BaCd(SeO3)2 (Pnma): theory against experiment

Volume: calculated: r²SCAN 16.2 Å³/atom | experiment: 16.10 Å³/atom (273 K, diffraction)